DFT results

ZrGeO$_{4}$ (Cmmm), at 3 GPa / PBEsol / ε(0): 23.4
FeNiB$_{2}$ (Amm2), -1.2% uniaxial strain along [010] / LDA / net magnetization: 0.10 μ_B/atom
Fe$_{3}$Co$_{2}$Ni$_{2}$ (Cm) / PBEsol / heat of formation: 0.04 eV per atom
SbSBr (Pnma), -1% biaxial strain in the (010) plane / PBE+D3(BJ) / a-axis lattice constant: 8.099 Å / lattice parameter b: 3.949 Å / cell parameter along the c axis: 9.627 Å / volumetric mass density: 5.042 g/cm³ / average nearest-neighbor distance ⟨d$_{NN}$⟩: 2.656 Å / shortest Sb–neighbor distance in the first coordination shell: 2.512 Å [experimental value: SbSBr (Pnma): a = 8.26, b = 3.97, c = 9.79 Å (diffraction, on the paper's own axes); unstrained SbSBr (Pnma): density = 4.94 g/cm³ (298 K, X-ray)]
cubic Ba$_{2}$BiSbO$_{6}$, -1% uniaxial strain along [111] / SevenNet-0 (machine-learned potential) / volume: 16.2 Å³ per atom [experimental value: unstrained Ba2BiSbO6 (Fm-3m): volume = 15.79 Å³/atom (diffraction)]
MgCdTe2 (P3m1), at 4 GPa / PBEsol / harmonic average of the effective mass of holes over crystal directions: 0.315 mₑ
ordered MoSe$_{1.25}$Te$_{0.75}$ (P3m1) / PET-MAD-S 1.6+D3(BJ) (machine-learned potential) / heat of formation: -0.56 eV per atom
B$_{4}$N$_{3}$P (P$\bar{6}$m2) / LDA / volume: 10.4 Å³ per atom
Ta$_{2}$Ru$_{2}$IrCo$_{3}$ (C2/m), +1.5% biaxial strain in the (001) plane / PET-MAD-S 1.6 (machine-learned potential) / volume: 13.7 Å³ per atom
HfPtS$_{4}$ (P2/m), +1.6% biaxial strain in the (001) plane, other dimensions held / PBEsol (remark: doubtful: it includes the strain energy of another functional's geometry) / strain energy: 2.342 meV/atom
BaPbTi$_{2}$O$_{6}$ (Pmm2), on the lattice of BaPbZr2O6 / PBEsol (remark: doubtful) / average electron effective mass: 0.89 mₑ
α-MgSO$_{4}$, +2.4% uniaxial strain along [010] / PET-OMat-S (machine-learned potential) / volume: 11.7 Å³ per atom [experimental value: unstrained MgSO4 (Cmcm): volume = 11.03 Å³/atom (300 K, diffraction)]
MnCoF$_{4}$ (Cmmm), +1.6% uniaxial strain along [100] / PBE / net magnetization: 0.33 μ_B/atom
Sc2Sb2S3Se3 (R3m), at 1 GPa / PET-OMat-S+D3(BJ) (machine-learned potential) / volume: 23.0 Å³ per atom
ordered In$_{0.5}$Ga$_{0.5}$S$_{0.5}$Te$_{0.5}$ (Pmn2$_{1}$), -1.5% uniaxial strain along [100] / PBEsol / harmonic average of the effective mass of holes over crystal directions: 0.376 mₑ / strain energy: 1.096 meV/atom / tension-positive uniaxial stress: -0.918 GPa
TaNbW2Se8 (P-6m2) / PBE+D3(BJ) / volume: 20.6 Å³ per atom
Lu (Fm$\bar{3}$m) / PBEsol / volume: 27.6 Å³ per atom [experimental value: Lu (P63/mmc): volume = 29.50 Å³/atom (diffraction)]
Zr$_{2}$CoNiIn (Cmmm) / PET-OMat-S (machine-learned potential) / K$_{0}$: 128 GPa
Ba$_{2}$SrHf$_{3}$O$_{9}$ (Cmmm) / PBEsol / volume: 14.1 Å³ per atom
YInGa$_{2}$Al$_{2}$N$_{6}$ (Cm) / PBE (remark: doubtful: it includes the strain energy of another functional's geometry) / heat of formation: -0.72 eV per atom
MgCdSn2O6 (R3), at 16 GPa / HSEsol / computed minimum direct band gap: 3.668 eV
Sn$_{3}$Se$_{4}$S$_{2}$, free-standing 2D crystal, -2% uniaxial strain in its plane, at right angles to a shortest lattice vector / HSE06@PBE / E$_{vac}$ − E$_{VBM}$: 6.61 eV
Co$_{3}$Pd$_{2}$Ge$_{2}$Si$_{3}$ (Cmmm), at 8 GPa / PBEsol / N(E) within ~0.2 eV of E$_{F}$: 0.656 states/eV per atom
SrSc2TiO6 (P4/mmm) / MACE-MPA-0 (machine-learned potential) (remark: without LO-TO splitting) / highest optical phonon frequency at Γ: 789 cm-1
ordered In$_{0.5}$Ga$_{0.5}$P$_{0.5}$Sb$_{0.5}$ (Ima2) / PBE / volumetric mass density: 4.978 g/cm³ / average nearest-neighbor distance ⟨d$_{NN}$⟩: 2.556 Å / a-axis lattice constant: 8.577 Å / lattice parameter b: 8.602 Å / cell parameter along the c axis: 12.20 Å
NbMo$_{3}$S$_{8}$ (Imm2), +2.4% biaxial strain in the (010) plane / PBE+rVV10L (remark: doubtful) / N(E) within ~0.4 eV of E$_{F}$: 0.233 states/eV per atom
Ta2Nb2V2C5N (Pm) / PBEsol / N(E) within ~0.4 eV of E$_{F}$: 0.473 states/eV per atom
ZrTi6N7 (R-3m) / GFN1-xTB (tight binding) / volume: 9.2 Å³ per atom
TaIrCoAl (P4mm) / PBE / N(E) within ~0.2 eV of E$_{F}$: 0.645 states/eV per atom / Fermi velocity averaged over the Fermi surface: 4.254 10⁵ m/s
CsNbSe3 (Pm-3m) / vdW-DF-cx (remark: without LO-TO splitting) / highest optical phonon frequency at Γ: 192 cm-1
YInGaN$_{3}$ (Imm2) / PBE / volume: 12.6 Å³ per atom
ordered TlInI$_{0.5}$Cl$_{0.5}$Br (P4mm) / PET-OMat-S (machine-learned potential) / volume: 35.3 Å³ per atom